Computed values

Ca2CuO2Cl2 (space group I4/mmm); GGA-PBEsol; lattice constant a 3.830 Å; c-axis lattice parameter 14.91 Å; ρ 3.746 g/cm³; average nearest-neighbor distance ⟨d_NN⟩ 2.307 Å; smallest first-neighbour distance of calcium 2.469 Å; maximum distance from Ca to its first-shell neighbors 2.469 Å; vs expt.: a = 3.867, c = 15.041 Å (tetragonal K2NiF4-type, 300 K, diffraction)
cubic YSn3 (space group Fm-3m, no. 225), under 3 GPa pressure; GGA-PBEsol; lattice constant a 7.411 Å; ρ 7.261 g/cm³; average nearest-neighbor distance ⟨d_NN⟩ 3.209 Å; smallest first-neighbour distance of tin 3.209 Å; maximum distance from Sn to its first-shell neighbors 3.209 Å; change in cell volume -4.476 %
hexagonal Na4SrCS (space group P-6m2, no. 187); GGA-PBEsol; lattice constant a 4.707 Å; c-axis lattice parameter 8.477 Å; ρ 2.283 g/cm³; average nearest-neighbor distance ⟨d_NN⟩ 2.703 Å
cubic SrVO3, under 12 GPa pressure; GGA-PBE; lattice constant a 3.790 Å; ρ 5.689 g/cm³; average nearest-neighbor distance ⟨d_NN⟩ 2.052 Å; ⟨d_NN⟩ (Sr site, 12-fold coordination) 2.680 Å; vs expt.: SrVO3 (cubic perovskite, Pm-3m) at ambient pressure: a = 3.842 Å (powder X-ray diffraction)
trigonal In3GaTeSe3 (space group P3m1, no. 156), -2.4% equibiaxial strain in (0001); PBE+D3(BJ); lattice constant a 3.932 Å; c-axis lattice parameter 33.93 Å; ρ 5.692 g/cm³; average nearest-neighbor distance ⟨d_NN⟩ 2.633 Å; smallest first-neighbour distance of tellurium 2.776 Å; maximum distance from Te to its first-shell neighbors 2.777 Å
orthorhombic IrCo2NiAl4 (space group Pmm2, no. 25); GGA-PBEsol; lattice constant a 2.893 Å; unit cell dimension b 4.085 Å; c-axis lattice parameter 8.140 Å; ρ 8.228 g/cm³; average nearest-neighbor distance ⟨d_NN⟩ 2.459 Å
trigonal ScGa3Al2N6 (space group P3m1, no. 156); GGA-PBEsol; lattice constant a 3.201 Å; c-axis lattice parameter 15.58 Å; ρ 4.708 g/cm³; average nearest-neighbor distance ⟨d_NN⟩ 1.935 Å
hollandite-type KRu4O8, ε_[001] = +1%, uniaxial; GGA-PBE; lattice constant a 9.906 Å; c-axis lattice parameter 3.196 Å; ρ 6.050 g/cm³; average nearest-neighbor distance ⟨d_NN⟩ 2.041 Å; smallest first-neighbour distance of ruthenium 1.934 Å; maximum distance from Ru to its first-shell neighbors 2.065 Å; vs expt.: unstrained KRu4O8 (I4/m): a = 9.885, c = 3.127 Å (diffraction)